Hf6CrSn2 (space group P-62m)
functional: MACE-MPA-0 (machine-learned potential)
lowest zone-centre optic mode frequency (negative when imaginary): 61.85 cm-1

trigonal Mo₂Ru (space group No. 164)
functional: r2SCAN meta-GGA
mass density: 10.78 g/cm³
average nearest-neighbor distance ⟨dNN⟩: 2.647 angstrom
cell parameter a: 4.379 angstrom
lattice parameter c: 5.434 angstrom
avg. 1NN shell distance (Mo site): 2.798 angstrom

tetragonal UCo₂Ge₂ (space group No. 139), +2.4% equibiaxial strain in (001)
functional: DFT (PBEsol)
cell parameter a: 4.061 angstrom
average nearest-neighbor distance ⟨dNN⟩: 2.474 angstrom
shortest Ge nearest-neighbour distance: 2.318 angstrom
experiment: unstrained UCo2Ge2 (I4/mmm): a = 4.008, c = 9.842 Å (diffraction)

tetragonal dichromium boride, -1% strain applied along the [001] axis
functional: r2SCAN meta-GGA
cell volume per atom: 9.2 A^3/atom
experiment: unstrained Cr2B (I4/mcm): volume = 9.67 Å³/atom (diffraction)

TaRu (space group P4/mmm), at 8 GPa
functional: WC
cell volume per atom: 15.2 A^3/atom
experiment: TaRu (P4/mmm) at ambient pressure: volume = 15.96 Å³/atom (diffraction)

PbCr2O5 (space group P21/m)
functional: r2SCAN meta-GGA
remark: not the ground state
cell volume per atom: 13.1 A^3/atom

LiNbO2 (space group P63/mmc), -3.6% uniaxial strain along [11-20]
functional: PBEsol+DMFT
maximum long-time d-shell magnetic moment in the paramagnetic phase: 0.000 Bohr magnetons
largest instantaneous d-electron local moment: 1.509 Bohr magnetons

orthorhombic Ca₄AgSnN₂ (space group No. 38)
functional: PET-OMAD-S (machine-learned potential)
G_Hill: 28.59 GPa
modulus of elasticity (Hill average): 72.08 GPa
ν (Hill average): 0.261
longitudinal sound velocity vl (polycrystalline): 4.590 km/s
transverse elastic wave velocity in the polycrystal: 2.611 km/s
θD from elastic constants: 315.5 K

SmSnO (space group P4/nmm)
functional: DFT (PBEsol)
net magnetization: 1.76 μ_B/atom

delafossite PtCoO₂
functional: AM05
density of electronic states g(E) within roughly 0.2 eV on either side of the Fermi level: 0.207 states/eV per atom
average Fermi velocity: 5.431 10⁵ m/s

TiWPt2Si4 (space group P2/m)
functional: PET-OMat-S (machine-learned potential)
remark: without LO-TO splitting
highest optical phonon frequency at Γ: 402 cm-1

orthorhombic NbWRu₂Rh₂ (space group No. 44), at the lattice parameters of NbWRu₂Co₂
functional: HSE06 hybrid DFT
theoretical energy gap: 0.00 eV

monoclinic PtCoGa (space group No. 12)
functional: r2SCAN meta-GGA
remark: doubtful: it includes the strain energy of another functional's geometry
heat of formation: -0.36 eV per atom

trigonal ZrSnS₂Te₂ (space group No. 164)
functional: rev-vdW-DF2
cell volume per atom: 26.0 A^3/atom

6H-carborundum, +2.25% [11̄00]/[112̄0] shear strain
functional: optB88-vdW
theoretical energy gap: 1.97 eV
experiment: unstrained SiC (6H, P63mc): band gap = 3.0 eV (300 K)

monoclinic Co₂Ni₃Pd₃ (space group No. 10), +1% strain applied along the [010] axis
functional: DFT (PBEsol)
density of electronic states g(E) within roughly 0.2 eV on either side of the Fermi level: 1.171 states/eV per atom
spin polarization near EF: -70.49 %
max. atomic spin moment ms: 1.845 Bohr magnetons
total energy per atom referenced to zero strain: 0.885 meV atom⁻¹
uniaxial stress σ (positive in tension): 2.183 GPa

tetragonal AgCu₂AlTe₄ (space group No. 121)
functional: DFT (PBEsol)
lowest zone-centre optic mode frequency (negative when imaginary): 45.78 cm-1

In5AsSb4 (space group R-3m), at 2 GPa
functional: r2SCAN meta-GGA
theoretical energy gap: 0.00 eV

In4NPAs2 (space group P3m1)
functional: PET-MAD-S 1.6 (machine-learned potential)
cell volume per atom: 24.2 A^3/atom

tetragonal CsBe₄Sb₃ (space group No. 123)
functional: HSE06 hybrid DFT
remark: doubtful: it includes the strain energy of another functional's geometry
heat of formation: 0.01 eV per atom

tetragonal Cs₃MnO₄ (space group No. 121), at the lattice parameters of Cs₃ReO₄
functional: HSE06 hybrid DFT
remark: doubtful
conduction-band effective mass: 1.92 mₑ

monoclinic Mn₂Ru₂PtNi₃ (space group No. 12)
functional: PET-OMat-S (machine-learned potential)
cell volume per atom: 12.8 A^3/atom

cubic CsCoBr₃ (space group No. 221)
functional: SCAN
remark: not the ground state
density of electronic states g(E) within roughly 0.4 eV on either side of the Fermi level: 0.925 states/eV per atom
spin polarization near EF: -63.96 %
max. atomic spin moment ms: 2.310 Bohr magnetons

rhombohedral Ga₂Al₂BP₅ (space group No. 160)
functional: GFN1-xTB (tight binding)
K0: 81 GPa

cubic BaSrHgSn (space group No. 216)
functional: r2SCAN meta-GGA
cell volume per atom: 35.2 A^3/atom

orthorhombic BaCaSn₂O₆ (space group No. 38)
functional: r2SCAN meta-GGA
cell volume per atom: 13.6 A^3/atom

monoclinic CoAu₃In₂ (space group No. 8)
functional: DFT (PBEsol)
heat of formation: 0.00 eV per atom

rhombohedral Ba₃SiN₃ (space group No. 148)
functional: MACE-MPA-0+D3(BJ) (machine-learned potential)
K0: 53 GPa

CrCu2ZnN (space group P4/mmm), -4.5% biaxial strain in the (001) plane, other dimensions held
functional: DFT (PBEsol)
density of electronic states g(E) within roughly 0.2 eV on either side of the Fermi level: 0.482 states/eV per atom
spin polarization near EF: 31.83 %
max. atomic spin moment ms: 1.066 Bohr magnetons
magnetocrystalline anisotropy energy E_MCA (positive favors an easy axis): -0.009 meV atom⁻¹
MAE density (easy axis if positive): -0.135 MJ/m³
μ_orb of the most magnetic element: -0.009 Bohr magnetons

trigonal Hf₃TaAl₂C₂ (space group No. 164), P3̄m1 ordering, 0% unlike pairs
functional: r2SCAN meta-GGA
mass density: 10.38 g/cm³
average nearest-neighbor distance ⟨dNN⟩: 2.409 angstrom
cell parameter a: 3.214 angstrom
lattice parameter c: 28.41 angstrom

C2N2Te3 (space group Pnma), at 2 GPa
functional: DD-RSH-CAM
theoretical minimum direct band gap: 2.604 eV

cubic CdPd₂Ag (space group No. 225)
functional: RPA@r2SCAN
heat of formation: -0.32 eV per atom